Calculated properties

Task: estimate the BLYP result for Al6BeO10 in #14.
Answer: cell volume per atom 9.1 A^3/atom

When PbCsCl3 (Pm-3m) is measured, the shear modulus is 5.67 GPa (cubic perovskite, 323 K, Hill average of single-crystal constants, pulse ultrasonic elastic constants) and the Poisson's ratio is 0.373 (cubic perovskite, single crystal, 323 K, isotropic Hill average from single-crystal elastic constants, ultrasonic pulse).
Q: What does AM05 give for cubic perovskite PbCsCl3?
A: The G (polycrystalline average) is 9.63 GPa, the E_iso is 25.2 GPa, the effective isotropic Poisson ratio is 0.310, the elastic modulus C11 is 50.9 GPa, the elastic modulus C12 is 7.7 GPa and the elastic modulus C13 is 7.7 GPa.

Task: estimate the HSE06, corrected for spin-orbit coupling result for V4Ba2Te3O18 in #15.
Answer: ΔH_f -2.12 eV per atom

Task: estimate the r2SCAN meta-GGA result for L12 Pd3La in #221.
Answer: ΔH_f -0.82 eV per atom

Task: estimate the vdW-DF2 result for half-Heusler CoTiSb in #216.
Answer: bulk modulus B_0 114 GPa

In experiments on AlN (F-43m), the highest zone-centre phonon is 646 cm⁻¹ (film, infrared spectroscopic ellipsometry).
Q: What does BEEF-vdW give for wurtzite AlN in #186 (remark: without LO-TO splitting)?
A: The highest-frequency Γ mode without LO–TO splitting is 713 1/cm.

Experimentally, TaKO3 (Pm-3m) has a smallest direct gap of 4.15 eV (295 K, spectroscopic ellipsometry).
Q: What does PBE0 give for cubic TaKO3?
A: The calculated lowest direct bandgap is 4.97 eV.

Task: estimate the DFT-LDA result for V2NaO4 in #15.
Answer: ΔH_f -2.56 eV per atom

Task: estimate the r2SCAN-L result for AuTeI in #14.
Answer: ΔH_f -0.14 eV per atom

Q: What does DFT (PBEsol) give for chalcopyrite FeAgSe2?
A: The cell volume per atom is 22.6 A^3/atom.

Task: estimate the AM05 result for CdNa2Ge2S6 in #9.
Answer: calculated E_g 2.35 eV

Q: What does RPBE give for YbB6 in #221?
A: The cell volume per atom is 10.3 A^3/atom.

Measurements on MnPt (P4/mmm) find an ordered moment of 4.3 μB (powder, for Mn, 295 K, neutron diffraction).
Q: What does vdW-DF-cx give for MnPt in P4/mmm?
A: The m_spin(Mn) is 3.59 μ_B.

When FeErO3 (Pnma) is measured, a = 5.593, b = 7.602, c = 5.269 Å (295 K, powder XRD, on the paper's own axes).
Q: What does RPBE give for FeErO3 in #62?
A: The unit-cell edge length a is 5.662 Å, the unit cell dimension b is 7.728 Å and the c is 5.294 Å.

As measured, Y2O3 (Ia-3) has a = 10.6 Å (bixbyite, phase in directionally solidified NiO-Y2O3 eutectic, X-ray diffraction).
Task: estimate the HSE06 hybrid DFT result for cubic Y2O3 in Ia-3.
Answer: unit-cell edge length a 10.588 Å

When Sn3Ce (Pm-3m) is measured, the bulk modulus is 54.3 GPa (Cu3Au type).
Task: estimate the DFT (PBE) result for Sn3Ce in #221.
Answer: bulk modulus B_0 59 GPa

Experimentally, FeGdO3 (Pnma) has a saturation moment per atom of 0.0098 μB (orthoferrite, in a saturating field, weak ferromagnetic moment of canted antiferromagnet).
Q: What does AM05 give for FeGdO3 in #62 (remark: in its own antiferromagnetic order)?
A: The total magnetic moment per atom is 0.00 μ_B/atom.

Measurements on InTe (Fm-3m) find a = 6.154 Å (NaCl type, metastable, retained from high pressure, X-ray powder diffraction).
Q: What does DFT-LDA give for InTe in Fm-3m?
A: The unit-cell edge length a is 6.098 Å.

Task: estimate the OFR2 result for chalcopyrite CdGeAs2.
Answer: cell volume per atom 24.8 A^3/atom

In the lab, PdS2 (Pbca) shows a = 5.46, b = 5.541, c = 7.531 Å (diffraction, on the paper's own axes).
Task: estimate the HSEsol result for orthorhombic PdS2 in Pbca.
Answer: unit-cell edge length a 5.408 Å, unit cell dimension b 5.492 Å and c 7.887 Å

Measurements on YNaTe4O10 (P42/nbc) find a volume of 16.82 Å³/atom (298 K, diffraction).
Task: estimate the LAK result for YNaTe4O10 in #133.
Answer: cell volume per atom 17.3 A^3/atom

Q: What does r2SCANh give for ZnGdCsTe3 in #63?
A: The ΔH_f is -1.35 eV per atom.

Q: What does HSE06+D3 give for full-Heusler VRu2Si?
A: The m_spin(V) is 1.02 μ_B.

Experiment gives Pt (Fm-3m) a volume of 15.09 Å³/atom (diffraction).
Task: estimate the RPBE result for Pt in Fm-3m.
Answer: cell volume per atom 15.9 A^3/atom